Formula, Space group, System, Method, Remark, Highest optical phonon frequency at Γ [cm^-1], lab value
W2N, P6_3/mmc, +0.8% isotropic strain within the (0001) plane, DFT (PBEsol), without LO-TO splitting, 570, -
Ga2AlN3, P3m1, under 20 GPa pressure, DFT (PBEsol), without LO-TO splitting, 830, -
CdSnGeZnO4, Pm, under +4.5% shear between [010] and [001], DFT (PBEsol), without LO-TO splitting, 590, -
Ga4NP2Sb, P3m1, -2% uniaxial strain along [1-100], DFT (PBEsol), without LO-TO splitting, 590, -
HfCoNiSi3, R3m, under 2 GPa pressure, DFT (PBEsol), without LO-TO splitting, 354, -
Cs2KCo3Se6, C2/m, "under biaxial strain of +2.4% in the (100) plane, other dimensions fixed", MACE-MPA-0 (machine-learned potential), without LO-TO splitting, 223, -
Y2Mn4SnSi3, Amm2, -, PET-OMat-S (machine-learned potential), without LO-TO splitting, 384, -
Li2MgGeTe4, I-4, "under biaxial strain of +2% in the (001) plane, other dimensions fixed", DFT (r2SCAN), without LO-TO splitting, 303, -
pyrite-type SiO2, -, under 6 GPa pressure, r2SCAN+D4, without LO-TO splitting, 854, "SiO2 (rutile (stishovite), P42/mnm) at ambient pressure: highest zone-centre phonon 967 cm⁻¹ (Raman scattering)"
CaReF6, R-3, -1% isotropic strain within the (11-20) plane, HSEsol, without LO-TO splitting, 681, -
SnGe8Pb3, Pmm2, at 0.5 GPa, SevenNet-0 (machine-learned potential), doubtful: it relaxed to a cell whose proportions differ from the given one's by over 8%; without LO-TO splitting, 213, -
NiPt5Fe2, I4/mmm, -3.6% isotropic strain within the (001) plane, DFT (r2SCAN), without LO-TO splitting, 246, -